Simulation summary

r2SCAN+SOC gives ZnAg (I41/amd) a density of states N(E) averaged over approximately E_F ± 0.2 eV of 0.170 states/eV per atom and an average Fermi velocity of 13.43 10⁵ m/s.
SevenNet-0 (machine-learned potential) gives HfTa3Ga2N2 (P3m1) (remark: doubtful: it relaxed to a cell whose proportions differ from the given one's by over 8%; without LO-TO splitting) a highest-frequency Γ mode without LO–TO splitting of 477 1/cm.
r2SCAN+rVV10 gives Pb2MnI6 (P-31m, #162) a maximum site-projected spin moment of 4.652 μ_B.
DFT-r2SCAN predicts that Ag2CuGeTe4 (I-42m, #121) has a lowest zone-center optical phonon frequency (negative if imaginary) of 46.20 1/cm.
MACE-MPA-0 (machine-learned potential) gives Cd2InBiO6 (R3, #146) a lowest zone-center optical phonon frequency (negative if imaginary) of 90.23 1/cm.
In experiments on unstrained Ga2S3 (Cc), the highest zone-centre phonon is 407 cm⁻¹ (powder, Raman scattering). DFT-r2SCAN predicts that monoclinic gallium(III) sulfide (uniaxial [010] strain of -0.5%) (remark: without LO-TO splitting) has a highest-frequency Γ mode without LO–TO splitting of 406 1/cm.
WC+SOC predicts that CsKBr2 (Fm-3m, #225) has an effective mass of electrons of 0.32 m_e.
Experiment gives unstrained GeS2 (amorphous) an optical gap of 3.2 eV (298 K, approximate). DFT-HSE06 gives GeS2 (P3121) (-1.5% biaxial strain in the (0001) plane) a calculated band gap of 3.01 eV.
DFT-HSE06 predicts that Pb4HgSe3Te2 (R3m, #160) has an atomic volume of 30.3 Å3/atom.
PET-MAD-S 1.6 (machine-learned potential) predicts that Ta3V2W (Cmmm, #65) (lattice fixed to that of Ta3Nb2W) has a lowest zone-center optical phonon frequency (negative if imaginary) of 84.56 1/cm.
DFT-PBEsol predicts that CaMgZn2Al (I-4m2) has a formation enthalpy of -0.21 eV/atom.
r2SCAN+SOC gives Pt2InF8 (C2/m) (+3% biaxial strain in the (010) plane) a density of states N(E) averaged over approximately E_F ± 0.4 eV of 0.218 states/eV per atom.
Stillinger-Weber (force field) predicts that Cd4SSeTe2 (P3m1) has an elastic stiffness coefficient c44 of 23.64 GPa, a Voigt-Reuss-Hill Poisson ratio ν_VRH of 0.278, a v_L (polycrystal) of 3.799 km s⁻¹, an isotropic aggregate V_S of 2.107 km s⁻¹ and an elastic-constant Debye temperature T_D of 225.0 K.
Experiment gives Pt3In (Cu3Au type, Pm-3m) a band gap of 0 eV (a metal, no gap). DFT-PBEsol gives Pt3In (I4/mmm, #139) a calculated band gap of 0.00 eV.
DFT-PBEsol gives MgIn2SnAs4 (I-42m, #121) (+1% isotropic strain within the (001) plane) a lowest zone-center optical phonon frequency (negative if imaginary) of 54.19 1/cm.
DFT-r2SCAN gives Sc2In2S (R-3m, #166) (uniaxial [11-20] strain of -1%) a lattice parameter a of 3.528 Å, a length of lattice vector c of 31.49 Å, a volumetric mass density of 5.193 g/cc, a nearest-neighbor distance averaged over all atoms of 2.643 Å, a min. Sc–1NN distance of 2.525 Å and a maximum first-shell bond length around scandium of 2.531 Å.